Simulation summary

Compound	Space group	Case	Functional	Remark	Result	expt.
tetragonal AcZn2VN4	I-42m, No. 121	+1% uniaxial strain parallel to [001]	GGA-PBEsol	-	strain-induced change in total energy 0.319 meV/atom; applied uniaxial stress (σ > 0 for tension) 0.774 GPa	-
orthorhombic NiSi	Pmmn, No. 59	applied [010]–[100] shear of +4.5%	BEEF-vdW	without LO-TO splitting	highest Γ-point phonon frequency 403 1/cm	NiSi (Pnma): highest zone-centre phonon 398 cm⁻¹ (film, Raman scattering at room temperature)
Cd3SnSeTe3	R3m	-	GGA-PBEsol	-	formation enthalpy -0.29 eV per atom	-
hexagonal RbCuSe	P-6m2, No. 187	-	SevenNet-l3i5 (machine-learned potential)	-	bulk modulus B0 35 GPa	-
orthorhombic CsRb2KF4	Imm2, No. 44	-	r²SCAN	-	mass density 3.720 g/cm³; mean NN distance 2.616 Å; unit-cell edge length a 3.785 Å; lattice parameter b 6.998 Å; c 14.12 Å; mean distance between the potassium site and the 4 closest atoms 2.480 Å	-
monoclinic AgInZrTe3	P21/m, No. 11	-	GGA-PBEsol	-	volume 28.0 Å3/atom	-
monoclinic NaAgO2	C2/c, No. 15	-	LDA	-	lowest optical-branch frequency at the BZ center (negative for an imaginary mode) 105.6 1/cm	-
monoclinic ScAlTa2O8	P2/m, No. 10	-	GGA-PBEsol	-	bulk modulus B0 215 GPa	-
hexagonal ZrAuCu4	P6/mmm, No. 191	-	SevenNet-l3i5 (machine-learned potential)	-	bulk modulus B0 120 GPa	-
trigonal CaSn2S3	P-3m1, No. 164	using the CaSn2Se3 cell parameters	r²SCAN	without LO-TO splitting	highest Γ-point phonon frequency 230 1/cm	-
orthorhombic LaSbS2F2	Pmn21, No. 31	biaxially strained by +1.5% in the (001) plane	r²SCAN	-	unit-cell edge length a 4.025 Å; lattice parameter b 7.066 Å; c 8.502 Å; mass density 4.982 g/cm³; mean NN distance 2.435 Å; longest La bond length in the first coordination shell 2.383 Å	-
orthorhombic TiAu4Al	Cmmm, No. 65	-	GGA-PBEsol	-	bulk modulus B0 170 GPa	-
tetragonal CaHfPt2Sn	I-4m2, No. 119	-	r²SCAN	-	density of states within about 0.2 eV of the Fermi energy 0.587 states/eV per atom	-
Mg2SiO4	P-3m1	+3% biaxial strain in the (0001) plane, other dimensions held	HSE	-	theoretical band gap Eg 6.25 eV	unstrained Mg2SiO4 (forsterite, Pnma): band gap 8.7 eV (300 K, normal-incidence specular reflectance)
tetragonal AgBS2	I-42d, No. 122	-	DSH	-	theoretical band gap Eg 3.31 eV	-
CaMgAg	I4mm	-	HSE12s	doubtful	density of states within about 0.2 eV of the Fermi energy 0.516 states/eV per atom	-
tetragonal Mg2AuRh	P4/mmm, No. 123	-	r²SCAN	-	room-temperature resistivity 6.2 μΩ·cm	-
rhombohedral NiSnO3	R-3, No. 148	-	MACE-MPA-0 (machine-learned potential)	-	volume 11.5 Å3/atom	-
tetragonal K2NaSbO4	I-4, No. 82	-	GGA-PBEsol	-	unit-cell edge length a 6.136 Å; c 7.793 Å; mass density 3.248 g/cm³; mean NN distance 2.164 Å	-
tetragonal TiPt4Al3	I4/mmm, No. 139	-	N12	-	formation enthalpy -0.91 eV per atom	-
orthorhombic MgRhZn	Amm2, No. 38	-	GGA-PBEsol	-	volume 14.4 Å3/atom	-
trigonal Pd2In3	P-3m1, No. 164	-2% uniaxial strain parallel to [11-20]	r²SCAN	-	mass density 9.327 g/cm³; mean NN distance 2.745 Å; minimum first-shell distance around In 2.734 Å; longest In bond length in the first coordination shell 3.334 Å; average Poisson strain 0.692 %	-
trigonal Ga3PAs2	P3m1, No. 156	-	GGA-PBEsol	-	formation enthalpy -0.34 eV per atom	-
Rb3Al2GaBi3H3	R3	-	MACE-MPA-0 (machine-learned potential)	-	volume 28.7 Å3/atom	-
rhombohedral CdZnSSe	R3m, No. 160	-	r²SCAN	-	mass density 4.986 g/cm³; mean NN distance 2.414 Å; unit-cell edge length a 4.078 Å; c 20.03 Å; mean distance between the cadmium site and the 4 closest atoms 2.558 Å	-
tetragonal NaCuMgSnSe4	I-4, No. 82	-	vdW-DF-C09	-	volume 27.1 Å3/atom	-
ZrGa2Si	P4/mmm	-	GGA-PBEsol	-	bulk modulus B0 109 GPa	-
rhombohedral Hf3S5Se	R3, No. 146	-	HSE06+D3(BJ)	-	me* 0.55 m₀	-
monoclinic GaAlB2As3P	Pm, No. 6	-	GGA-PBEsol	-	volume 17.4 Å3/atom	-
tetragonal BaSb2O6	P4/mmm, No. 123	biaxially strained by +2% in the (001) plane	vdW-DF-C09	-	density of states within about 0.2 eV of the Fermi energy 0.339 states/eV per atom; strain-induced change in total energy 9.331 meV/atom; direction-averaged in-plane stress σip (positive for tension) 4.739 GPa	-
Pt7Sb	Fm-3m	-	PET-OMat-S (machine-learned potential)	-	formation enthalpy -0.12 eV per atom	-
tetragonal Ti4RhCu3	P4mm, No. 99	-	GGA-PBEsol	-	volume 14.1 Å3/atom	-